DFT results

With r2SCAN+D3(BJ), we obtain for C16H4F6P2Se2 (#2) an average volume per atom of 12.7 Å^3/atom.

With MACE-MPA-0 (machine-learned potential), we obtain for ZrMn2 (#227) an average volume per atom of 14.7 Å^3/atom.

With r2SCAN, we obtain for RuSi3O8 (#71) an average volume per atom of 8.5 Å^3/atom.

Calculations on Mn3Fe2Pt (P3m1) with r2SCAN (remark: not the ground state) yield an average volume per atom of 14.3 Å^3/atom.

Calculations on K2CeAg2S4 (#12) (-3% uniaxial strain parallel to [001]) with r2SCAN yield an average volume per atom of 24.2 Å^3/atom.

With PET-MAD-S 1.6 (machine-learned potential), we obtain for Nb7Mo (#123) ((110) biaxial strain, ε = -0.75%) an average volume per atom of 17.8 Å^3/atom.

With PBEsol, we obtain for InAl2BN4 (#10) an average volume per atom of 9.2 Å^3/atom.

Experiment gives NiTi (P21/m) at ambient pressure a volume of 13.64 Å³/atom (diffraction). Calculations on B2 NiTi (16 GPa) with r2SCAN yield an average volume per atom of 12.3 Å^3/atom.

Calculations on La3Pd4Cu4 (Immm) (+1.5% uniaxial strain along [100]) with PBEsol yield an average volume per atom of 18.9 Å^3/atom.

With HSE06, we obtain for FeCoPtAu5 (#25) an average volume per atom of 16.4 Å^3/atom.

Calculations on Y2Pt3PdGa2 (P3m1) with LDA yield an average volume per atom of 17.8 Å^3/atom.

Calculations on MgGa6Al (#123) (10 GPa) with OFR2 yield an average volume per atom of 15.2 Å^3/atom.

Calculations on Gd3SnO (#221) with PBEsol yield an average volume per atom of 21.6 Å^3/atom.

With r2SCAN-L, we obtain for ScPt2Ag (P4/mmm) an average volume per atom of 16.6 Å^3/atom.

Calculations on Tl5Sn3 (#123) with TM yield an average volume per atom of 27.7 Å^3/atom.

Calculations on MoIrNi (#11) ((001) biaxial strain, ε = -0.5%) with SevenNet-l3i5 (machine-learned potential) (remark: doubtful: it relaxed to a cell whose proportions differ from the given one's by over 8%) yield an average volume per atom of 13.6 Å^3/atom.